Within DFT-r2SCAN, KMgSb in P4/nmm is found to have a calculated band gap of 1.74 eV.
Rb2GeS3 in No. 12 was studied in DFT-r2SCAN, where its calculated band gap equals 2.67 eV.
beta-Li3PO4 in Pmn21 was studied in DFT-r2SCAN, where its calculated band gap equals 6.83 eV. Measurements on Li3PO4 (Pnma) find an optical gap of 8.37 eV (single crystal, 78 K, optical absorption edge at K = 100 cm-1).
PrAuSb2 in No. 129 was studied in optB86b-vdW (remark: 4f levels left out), where its calculated band gap equals 0.00 eV.
cubic barium stannate in No. 221 was studied in DFT-HSE06, where its calculated band gap equals 2.61 eV. Measurements on it find a band gap of 3.1 eV (perovskite).
Within DFT-r2SCAN, Ca3La3(BO3)5 in P63mc is found to have a calculated band gap of 4.98 eV.
Within DFT-HSE06, CsHoCdTe3 in Cmcm (remark: 4f levels left out) is found to have a calculated band gap of 2.19 eV.
Within r2SCAN+rVV10, Hg4TeS3 in No. 160 is found to have a calculated band gap of 0.00 eV.
Ag2HgGeS4 in No. 7 was studied in DFT-HSE06, where its calculated band gap equals 1.56 eV.
Within DFT-r2SCAN, lanthanum stannate in No. 14 is found to have a calculated band gap of 2.55 eV. Experimentally, La2Sn2O7 (pyrochlore, Fd-3m) has a band gap of 4.5 eV.
Within DFT-HSE06, Mg2NiNb2O8 in No. 15 is found to have a calculated band gap of 4.46 eV.
Ga2SnTe in I-42d was studied in DFT-HSE06, where its calculated band gap equals 0.69 eV.
LiBiPd2O4 in No. 129 was studied in DFT-HSE06, where its calculated band gap equals 1.75 eV.
CdSiN2 in No. 33 was studied in DFT-HSE06, where its calculated band gap equals 2.87 eV.
La3Zn3Ge2SbO14 in P3 was studied in DD-RSH-CAM with spin-orbit coupling, where its calculated band gap equals 6.39 eV.
Within r2SCAN+U, CaLaCrMoO6 in Pc is found to have a calculated band gap of 1.32 eV.